DFT results

Li2ZrN2 (P-3m1), -0.8% biaxial strain in the (0001) plane
functional: DFT (LDA)
theoretical smallest valence-to-conduction band gap at the same k-point: 2.265 eV

tetragonal InAl2P3 (I-4m2)
functional: HSE06@PBE
theoretical smallest valence-to-conduction band gap at the same k-point: 2.527 eV

InGaN2 (P3m1)
functional: HSE06@PBE
theoretical smallest valence-to-conduction band gap at the same k-point: 1.369 eV
experiment: In0.5Ga0.5N (alloy, wurtzite, P63mc): band gap 1.75 eV (film, 295 K, optical absorption)

rock-salt SrSe (Fm-3m), -1.2% equibiaxial strain in (001)
functional: hybrid DFT (HSE06)
theoretical smallest valence-to-conduction band gap at the same k-point: 3.618 eV
experiment: unstrained SrSe (NaCl type, Fm-3m): smallest direct gap 4.47 eV (single crystal, 2 K, direct gap at X point)

GaF3 (R-3c)
functional: HSE06@PBE
theoretical smallest valence-to-conduction band gap at the same k-point: 7.341 eV
experiment: band gap 9.8 eV

tetragonal GaAl2P2N (I-4m2)
functional: rSCAN
theoretical smallest valence-to-conduction band gap at the same k-point: 0.799 eV

tetragonal SiSe2 (I-42d)
functional: HSE03
theoretical smallest valence-to-conduction band gap at the same k-point: 3.079 eV

cubic GaP
functional: GW (G0W0@LDA)
theoretical smallest valence-to-conduction band gap at the same k-point: 2.665 eV
experiment: smallest direct gap 2.78 eV (298 K, at zone centre)

GeC (R-3m), +1% uniaxial strain along [1-100]
functional: DFT-PBEsol
theoretical smallest valence-to-conduction band gap at the same k-point: 1.490 eV

layered LiNbO2
functional: DFT-PBEsol
theoretical smallest valence-to-conduction band gap at the same k-point: 1.664 eV

griceite (LiF), under uniaxial strain of +0.5% in the [001] direction
functional: HSE06@PBE
theoretical smallest valence-to-conduction band gap at the same k-point: 11.39 eV
experiment: unstrained LiF (NaCl structure, Fm-3m): band gap 13.6 eV

tetragonal LiBGeS4 (I-4)
functional: DFT-PBEsol
theoretical smallest valence-to-conduction band gap at the same k-point: 2.881 eV

Ga2PAs (P-4m2), on the lattice of Al2PAs
functional: DFT (r2SCAN)
theoretical smallest valence-to-conduction band gap at the same k-point: 1.490 eV
experiment: GaP0.5As0.5 (alloy, F-43m): smallest direct gap 2.04 eV (polycrystal, 1e+17 carriers per cm³, 300 K, electroreflectance)

NaBiSe2 (R-3m)
functional: PW91
theoretical smallest valence-to-conduction band gap at the same k-point: 1.290 eV

trigonal ordered In0.75Al0.25P (P3m1)
functional: hybrid DFT (HSE06)
theoretical smallest valence-to-conduction band gap at the same k-point: 1.983 eV
experiment: In0.75Al0.25P (alloy, P63mc): band gap 2.05 eV (nanostructure, 300 K, cathodoluminescence)

zinc-blende BP, pressure: 20 GPa
functional: GW (G0W0@PBE)
theoretical smallest valence-to-conduction band gap at the same k-point: 4.420 eV
experiment: BP (F-43m): smallest direct gap 4.25 eV (film, photo- and electroreflectance)

trigonal BeZnSeTe (P3m1), +1.5% equibiaxial strain in (0001)
functional: DFT (LDA)
theoretical smallest valence-to-conduction band gap at the same k-point: 1.250 eV

NiAs-type MgSe (P63/mmc)
functional: HSE06@PBE
theoretical smallest valence-to-conduction band gap at the same k-point: 3.465 eV
experiment: MgSe (zincblende, F-43m): band gap 4.0 eV

α-LiAlO2, +3.38% [0001]/[1-100] shear strain
functional: PBE+D3
theoretical smallest valence-to-conduction band gap at the same k-point: 6.556 eV

rhombohedral GaBP2 (R3m), under uniaxial strain of +4.5% in the [11-20] direction
functional: DFT (r2SCAN)
theoretical smallest valence-to-conduction band gap at the same k-point: 1.060 eV

rock-salt SrTe
functional: PBE0
theoretical smallest valence-to-conduction band gap at the same k-point: 4.008 eV
experiment: smallest direct gap 3.6 eV (optical spectroscopy)

tetragonal ordered AlP0.5Sb0.5 (P-4m2), under uniaxial strain of -0.75% in the [001] direction
functional: GW (G0W0@PBEsol)
theoretical smallest valence-to-conduction band gap at the same k-point: 1.167 eV

zinc-blende SiC, pressure: 10 GPa
functional: HSE06@PBE
theoretical smallest valence-to-conduction band gap at the same k-point: 5.829 eV
experiment: SiC (3C, F-43m) at ambient pressure: smallest direct gap 5.8 eV (X5v-X1c critical point transition, assigned with band calculation, reflectivity)

antifluorite Na2Te, pressure: 6 GPa
functional: PW91
theoretical smallest valence-to-conduction band gap at the same k-point: 2.634 eV